DFT results

Formula  Symmetry  Case  expt.  Functional  Remark  Result
antiperovskite GaFe3C  -  -  -  MACE-MPA-0 (machine-learned potential)  -  wavenumber of the lowest-lying optical phonon at the Brillouin zone centre (negative if imaginary) 138.6 cm⁻¹
trigonal Be2CaCS  P3m1, no. 156  +1.2% (0001) biaxial strain  -  GGA-PBE  -  (0001) out-of-plane strain -0.480 %
NaCrTe2  R-3m  -  -  revPBE  doubtful: it includes the strain energy of another functional's geometry  formation energy per atom -0.53 eV per atom
Tl2CrMnCl6  P4/mmm  -3% uniaxial strain along [100]  -  RPBE  -  net spin moment 0.90 μB per atom
MoFe2Al  I4/mmm  -1.5% biaxial strain in the (001) plane  -  GGA-PBE  -  (001) out-of-plane strain 1.288 %
tetragonal Hg6STe5  P-4m2, no. 115  -  -  GGA-PBEsol  -  formation energy per atom -0.12 eV per atom
1T-titanium diselenide  -  +3% (0001) biaxial strain  unstrained TiSe2 (P-3m1): volume = 21.80 Å³/atom (diffraction)  LDA  -  atomic volume 21.0 Å3/atom
TiSiO4  Fmmm  -  -  SevenNet-0 (machine-learned potential)  -  arithmetic mean of the Voigt and Reuss shear moduli 19.21 GPa; E_VRH 54.10 GPa; νH 0.408; longitudinal sound speed in the polycrystalline material 8.304 km/s; aggregate shear-wave velocity VS 3.269 km/s; Debye temperature from elastic constants 396.4 K
tetragonal SrNa2SiS4  P-42c, no. 112  -  -  r²SCAN  -  formation energy per atom -1.38 eV per atom
cubic perovskite CsCdF3  Pm-3m  -1% biaxial strain in the (001) plane  -  r²SCAN  doubtful  harmonic average of the effective mass of holes over crystal directions 1.044 m0
trigonal Zn2MgO3  P3m1, no. 156  +3% (0001) biaxial strain  -  GGA-PBE  -  harmonic average of the effective mass of holes over crystal directions 0.830 m0; strain energy per atom 12.96 meV atom⁻¹; ⟨σ∥⟩ (tension positive) 5.411 GPa
rhombohedral Al2PBr  R-3m, no. 166  pressure: 1 GPa  -  GGA-PBE  -  unit-cell parameter a 3.760 Å; lattice parameter c 19.93 Å; D_calc 3.366 g cm⁻³; mean nearest-neighbour distance 2.638 Å; minimum first-shell coordination distance d_min of Al 2.527 Å; longest center-to-vertex distance in the Al coordination polyhedron 2.527 Å
As4Se3S3  -  two-dimensional (2D) nanosheet, uniaxially strained by +4% along a shortest lattice vector  -  GGA-PBEsol  -  unit-cell parameter a 4.307 Å; b 11.59 Å; mean nearest-neighbour distance 2.314 Å; thickness d from the bottommost to the topmost atom 2.773 Å; minimum first-shell coordination distance d_min of Se 2.392 Å; longest center-to-vertex distance in the Se coordination polyhedron 2.449 Å
rhombohedral GaSc4Y2N7  R3m, no. 160  keeping the Y2Sc4InN7 lattice  -  GGA-PBE  -  harmonic average of the effective mass of holes over crystal directions 0.596 m0
orthorhombic CoPbSO  Cmcm, no. 63  -  -  GGA-PBE  -  formation energy per atom -0.52 eV per atom
hexagonal carbon dioxide (CO2)  P6_222, no. 180  -  CO2 (cubic, Pa-3): density = 1.56 g/cm³ (194 K)  GGA-PBEsol  -  D_calc 3.009 g cm⁻³; mean nearest-neighbour distance 1.389 Å; unit-cell parameter a 4.258 Å; lattice parameter c 4.641 Å; mean distance between the carbon site and the 4 closest atoms 1.389 Å
hexagonal strontium digallide (SrGa2)  P6/mmm, no. 191  [1-100] axis strained uniaxially by -3%  -  optB88-vdW  -  wavenumber of the lowest-lying optical phonon at the Brillouin zone centre (negative if imaginary) 85.44 cm⁻¹
monoclinic Ga2InSc3N6  C2, no. 5  -  -  HSE06  -  computed energy gap 2.83 eV
molybdenum disulfide (MoS2)  -  two-dimensional (2D) nanosheet  -  GGA-PBE  -  electron affinity 4.25 eV
Mo2Nb2S5Se3  -  two-dimensional (2D) nanosheet, in-plane εxx = εyy = +3%  -  GFN1-xTB (tight binding)  -  density of electronic states g(E) within roughly 0.2 eV on either side of the Fermi level 0.970 states/eV per atom; strain energy per atom 14.84 meV atom⁻¹; avg. in-plane σ2D (tension > 0) 2.195 N/m
tetragonal NbZrBa2O6  P4/mmm, no. 123  initial symmetry P4mm  -  r²SCAN  -  atomic volume 14.3 Å3/atom
stage-1 rubidium graphite  -  [010] axis strained uniaxially by -1.2%  -  r²SCAN  -  atomic volume 13.2 Å3/atom
rhombohedral AlNiIrPt  R3m, no. 160  -  -  GGA-PBE  -  formation energy per atom -0.27 eV per atom
trigonal Al3GaP2As2  P3m1, no. 156  -  -  GGA-PBEsol  -  harmonic average of the effective mass of holes over crystal directions 0.241 m0
Ru2Cl3Br3  Pm  -0.5% biaxial strain in the (001) plane  -  PBE+D3(BJ)  -  atomic volume 24.3 Å3/atom
rhombohedral GaInO3  R-3, no. 148  pressure: 4 GPa  GaInO3 (β-Ga2O3 type, C2/m) at ambient pressure: band gap = 3.3 eV (approximate)  GGA-PBEsol  -  computed minimum vertical band gap 2.007 eV
monoclinic AlInCu2O4  C2/m, no. 12  +0.5% (001) biaxial strain  -  AM05  -  electron effective mass m* 0.52 m0
monoclinic Fe3Mn2  C2/m, no. 12  -  Fe3Mn2 (alloy, Fm-3m): bulk modulus = 123 GPa (293 K, ultrasonic pulse-echo overlap)  MEAM (force field)  -  bulk elastic modulus 150 GPa
In2AlPAs2  Cm  at 4.5 GPa  -  GGA-PBEsol  -  computed energy gap 1.09 eV
HfZrO4  Pc  -  -  GLLB-SC  doubtful  harmonic average of the effective mass of holes over crystal directions 3.917 m0
calcite-type aluminum orthoborate  R-3c, no. 167  +3% (0001) biaxial strain  -  HSE06@PBE  -  computed energy gap 7.77 eV
rhombohedral Fe3Co3LiGe4  R3m, no. 160  -  -  GGA-PBE  -  unit-cell parameter a 5.012 Å; lattice parameter c 19.12 Å; D_calc 7.688 g cm⁻³; mean nearest-neighbour distance 2.421 Å; minimum first-shell coordination distance d_min of Ge 2.396 Å; longest center-to-vertex distance in the Ge coordination polyhedron 2.562 Å